DFT results

## rhombohedral B4C
r²SCANh results
shear modulus (isotropic average): 193 GPa
Young's modulus (isotropic average): 455 GPa
ν (polycrystalline): 0.181
elastic modulus C11: 532 GPa
elastic modulus C12: 114 GPa
elastic modulus C13: 72.7 GPa
experimental value: shear modulus = 193 GPa (polycrystal, 295 K, ultrasonic pulse-echo overlap), Young's modulus = 448 GPa (293 K), Poisson's ratio = 0.17 (298 K)

## beta-Ga2O3 (space group C2/m)
r2SCAN results
shear modulus (isotropic average): 79.4 GPa
ν (polycrystalline): 0.310
elastic modulus C11: 247 GPa
elastic modulus C12: 129 GPa
elastic modulus C13: 135 GPa
elastic modulus C44: 54.9 GPa
experimental value: shear modulus = 79.9 GPa (single crystal, resonant ultrasound spectroscopy), Poisson's ratio = 0.295 (β, 298 K, Voigt average of measured single-crystal stiffnesses)

## rock-salt KBr (space group Fm-3m, cubic)
r2SCAN results
shear modulus (isotropic average): 8.67 GPa
Young's modulus (isotropic average): 22.0 GPa
ν (polycrystalline): 0.270
elastic modulus C11: 38.7 GPa
elastic modulus C12: 4.6 GPa
elastic modulus C13: 4.6 GPa
experimental value: shear modulus = 7.2 GPa (rocksalt), Young's modulus = 26.9 GPa (cubic, single crystal), Poisson's ratio = 0.283 (298.15 K), C11 = 34.68 GPa (NaCl type, single crystal, 298 K, adiabatic), C12 = 5.8 GPa (cubic, single crystal, 298 K)

## BaB6 (space group Pm-3m, cubic)
r²SCAN+D4 results
shear modulus (isotropic average): 142 GPa
Young's modulus (isotropic average): 325 GPa
ν (polycrystalline): 0.145
elastic modulus C11: 404 GPa
elastic modulus C12: 26.1 GPa
elastic modulus C13: 26.1 GPa
experimental value: Young's modulus = 385 GPa (CaB6 type)

## rock-salt YbSe
vdW-DF-cx results
shear modulus (isotropic average): 44.0 GPa
Young's modulus (isotropic average): 106 GPa
ν (polycrystalline): 0.200
elastic modulus C11: 160 GPa
elastic modulus C12: 7.7 GPa
elastic modulus C13: 7.7 GPa

## hexagonal close-packed Re
revTPSS results
shear modulus (isotropic average): 196 GPa
Young's modulus (isotropic average): 506 GPa
ν (polycrystalline): 0.290
elastic modulus C11: 674 GPa
elastic modulus C12: 297 GPa
elastic modulus C13: 232 GPa
experimental value: shear modulus = 174 GPa, Young's modulus = 460 GPa (hcp, 293 K, in tension), Poisson's ratio = 0.26 (polycrystal, 298 K), C11 = 616 GPa (hcp), C12 = 270 GPa (single crystal, 298 K, adiabatic), C13 = 206 GPa (single crystal, 298 K, adiabatic)

## huanzalaite (MgWO4)
PBE0 results
shear modulus (isotropic average): 65.9 GPa
Young's modulus (isotropic average): 172 GPa
ν (polycrystalline): 0.304
elastic modulus C11: 231 GPa
elastic modulus C12: 95.9 GPa
elastic modulus C13: 101 GPa

## layered LiCoO2 (space group R-3m)
r²SCAN+D4 results
shear modulus (isotropic average): 105 GPa
Young's modulus (isotropic average): 261 GPa
ν (polycrystalline): 0.240
elastic modulus C11: 406 GPa
elastic modulus C12: 110 GPa
elastic modulus C13: 70.3 GPa
experimental value: shear modulus = 80 GPa (pulse-echo ultrasound), Young's modulus = 198 GPa (pulse-echo ultrasound), Poisson's ratio = 0.24 (pulse-echo ultrasound)